Calculated properties

Calculations on In3PSb2 (I4/mmm) (uniaxial [001] strain of +0.8%) with GGA-PBE yield a cell length a of 4.205 Å, a unit cell dimension c of 18.11 Å, a density of 6.419 g/cc, an average nearest-neighbour interatomic distance of 2.846 Å, a minimum first-shell distance around P of 2.703 Å and a distance from phosphorus to the furthest atom in its first coordination sphere of 2.973 Å.
Calculations on Ti2TaVC4 (titanium tantalum vanadium carbide) (C2/m) (ε_biax = -4.5% in the (001) plane) with GGA-PBEsol yield a cell length a of 9.634 Å, a lattice constant b of 2.907 Å, a unit cell dimension c of 5.402 Å, a density of 8.378 g/cc, an average nearest-neighbour interatomic distance of 2.059 Å and a minimum first-shell distance around Ti of 2.057 Å.
With GGA-PBE, we obtain for ScGaN2 (scandium gallium nitride) (P3m1) a cell length a of 3.367 Å, a unit cell dimension c of 10.72 Å, a density of 4.502 g/cc and an average nearest-neighbour interatomic distance of 2.016 Å.
With GGA-PBEsol, we obtain for YBiV2O8 (yttrium bismuth vanadium oxide) (I-4m2) (ε_biax = -3% in the (110) plane) a cell length a of 7.260 Å, a unit cell dimension c of 6.138 Å, a density of 5.431 g/cc, an average nearest-neighbour interatomic distance of 1.814 Å, a minimum first-shell distance around V of 1.704 Å and a distance from vanadium to the furthest atom in its first coordination sphere of 1.710 Å.
With r²SCAN, we obtain for InScY2Ba4Se10 (Cm) a cell length a of 18.22 Å, a lattice constant b of 4.326 Å, a unit cell dimension c of 13.65 Å, a density of 5.176 g/cc, an average nearest-neighbour interatomic distance of 2.826 Å and an interaxial angle β in the conventional cell of 91.25 deg.
Calculations on the Mn-Fe-Co-Ni compound MnFeCo3Ni3 (P4mm) (ε_biax = +1.5% in the (001) plane) with GGA-PBEsol yield a cell length a of 3.536 Å, a unit cell dimension c of 6.845 Å, a density of 8.999 g/cc, an average nearest-neighbour interatomic distance of 2.444 Å, a minimum first-shell distance around Co of 2.421 Å and a distance from cobalt to the furthest atom in its first coordination sphere of 2.500 Å.
Calculations on orthorhombic NiGe (uniaxial [100] strain of +1.6%) with GGA-PBEsol yield a cell length a of 5.415 Å, a lattice constant b of 3.399 Å, a unit cell dimension c of 5.729 Å, a density of 8.274 g/cc, an average nearest-neighbour interatomic distance of 2.330 Å and a minimum first-shell distance around Ge of 2.330 Å. As measured, NiGe (Pnma) has a = 5.4, b = 3.45, c = 5.85 Å (powder, X-ray diffraction, on the paper's own axes).
With GGA-PBEsol, we obtain for Pb2ZrTiO6 (lead zirconium titanium oxide) (Amm2) (ε_biax = +1.5% in the (001) plane) a cell length a of 4.081 Å, a lattice constant b of 8.128 Å, a unit cell dimension c of 8.209 Å, a density of 7.921 g/cc, an average nearest-neighbour interatomic distance of 2.048 Å and a minimum first-shell distance around Pb of 2.437 Å.
Calculations on HfZrSrBaO6 (Pmmm) with GGA-PBEsol yield a cell length a of 4.142 Å, a lattice constant b of 5.860 Å, a unit cell dimension c of 5.863 Å, a density of 6.893 g/cc, an average nearest-neighbour interatomic distance of 2.236 Å and a minimum first-shell distance around Sr of 2.912 Å.
With GGA-PBE, we obtain for calcite-type ScBO3 (under 1.5 GPa) a cell length a of 4.791 Å, a unit cell dimension c of 15.39 Å, a density of 3.379 g/cc, an average nearest-neighbour interatomic distance of 1.537 Å, a minimum first-shell distance around O of 1.387 Å and a distance from oxygen to the furthest atom in its first coordination sphere of 1.387 Å. When ScBO3 (calcite type, R-3c) at ambient pressure is measured, a = 4.759, c = 15.321 Å and the density is 3.45 g/cm³.
With r²SCAN, we obtain for Pd6Ge2Si (P-6) (ε_biax = +0.5% in the (0001) plane) a cell length a of 6.637 Å, a unit cell dimension c of 3.509 Å, a density of 10.07 g/cc, an average nearest-neighbour interatomic distance of 2.483 Å, a minimum first-shell distance around Pd of 2.425 Å and a distance from palladium to the furthest atom in its first coordination sphere of 2.993 Å.
Calculations on alpha-Si3N4 (P31c) with GGA-PBEsol yield a cell length a of 7.795 Å, a unit cell dimension c of 5.650 Å, a density of 3.134 g/cc, an average nearest-neighbour interatomic distance of 1.737 Å, a minimum first-shell distance around Si of 1.731 Å and a distance from silicon to the furthest atom in its first coordination sphere of 1.758 Å. In experiments on Si3N4 (P31c), a = 7.818, c = 5.591 Å (α, single crystal, X-ray diffraction) and the density is 3.19 g/cm³ (α, powder, X-ray density, X-ray diffraction).